Computed values

According to vdW-DF3-opt1, LiTlBr2Cl2 (Cm) (1 + 1 superlattice) has a volume of 25.5 Å³ per atom. According to DFT (r2SCAN), Zr2Fe3W (R-3m, rhombohedral) has a volume of 15.8 Å³ per atom. Measurements on WN2 (R-3m) find a volume of 13.18 Å³/atom (diffraction). According to PET-OMAD-S (machine-learned potential), WN2 (P-6m2, hexagonal) has a volume of 9.4 Å³ per atom. According to DFT (r2SCAN), CaPb2Te3 (Immm, orthorhombic) has a volume of 34.3 Å³ per atom. At the DFT-PBEsol level, MoCoNi2 (P4/mmm, tetragonal) shows a volume of 11.4 Å³ per atom. At the LAK level, MnPdAl2 (P4/mmm, tetragonal) (remark: doubtful) shows a volume of 14.7 Å³ per atom. At the DFT-PBEsol level, ScRh2NiB (P4/mmm, tetragonal) shows a volume of 12.8 Å³ per atom. At the PET-OMAD-S (machine-learned potential) level, K2TaNbO6 (R3m, rhombohedral) (1 + 1 superlattice) shows a volume of 12.7 Å³ per atom.